At the HSE06 level, ordered YSc0.5In1.5N3 (C2, monoclinic) shows a calculated minimum direct band gap of 2.393 eV.

At the PBE+D3(BJ) level, alpha-cristobalite SiO2 (P43212) (+6.75% shear strain between [001] and [100]) shows a calculated minimum direct band gap of 6.217 eV. Measurements on unstrained SiO2 (P42/mnm) find an optical gap of 8.75 eV (single crystal, 290 K, optical absorption threshold).

At the r2SCAN level, ordered Ga1.5Al0.5NP (Cm, monoclinic) shows a calculated minimum direct band gap of 0.268 eV.

At the PBE+rVV10L level, Sb2S3 (C2/m, monoclinic) (-3% equibiaxial strain in (001)) shows a calculated minimum direct band gap of 0.907 eV. Measurements on unstrained Sb2S3 (Pnma) find a smallest direct gap of 1.72 eV (single crystal, direct, optical absorption).

At the HSE06 level, BaF2 (Fm-3m) (on the lattice of SrF2) shows a calculated minimum direct band gap of 9.596 eV. As measured, unstrained BaF2 (fluorite, Fm-3m) has a smallest direct gap of 11.0 eV (single crystal, Γ15-Γ1 interband transition, above exciton peak, reflection spectra).

According to PBE, TiSiC2 (P63mc) (+2.25% shear strain between [1-100] and [0001]) has a calculated minimum direct band gap of 1.023 eV.

According to PBE+D3(BJ), ordered MoTe0.5S1.5 (Cm, monoclinic) (uniaxial [001] strain of +3%) has a calculated minimum direct band gap of 1.237 eV.

According to revPBE, Sc2AlN3 (Cm) has a calculated minimum direct band gap of 2.281 eV.

According to TPSS, ZrS2 (P-3m1, trigonal) has a calculated minimum direct band gap of 1.486 eV.

At the HSE06@PBE level, MgBr2 (P42/mnm, tetragonal) shows a calculated minimum direct band gap of 4.467 eV. In the lab, MgBr2 (P-3m1) shows a band gap of 8.2 eV.

At the GW (G₀W₀@PBE) level, InCu2ScO4 (P-3m1, trigonal) (+1% equibiaxial strain in (0001)) shows a calculated minimum direct band gap of 2.188 eV.

According to HSE06, zinc-blende InSb (F-43m, cubic) has a calculated minimum direct band gap of 0.209 eV. Measurements on InSb (F-43m) find a band gap of 0.17 eV (zincblende, 300 K).

At the PBE level, CuAlHfTiO6 (R3) shows a calculated minimum direct band gap of 1.082 eV.

According to PBE0@PBE, AlTaO4 (C2/m) has a calculated minimum direct band gap of 6.965 eV.

At the HSE06@PBE level, Ca2Ge (Pnma, orthorhombic) shows a calculated minimum direct band gap of 0.815 eV.

At the GFN1-xTB (tight binding) level, B2NP (Cmm2) (at 4.5 GPa) shows a calculated minimum direct band gap of 1.038 eV.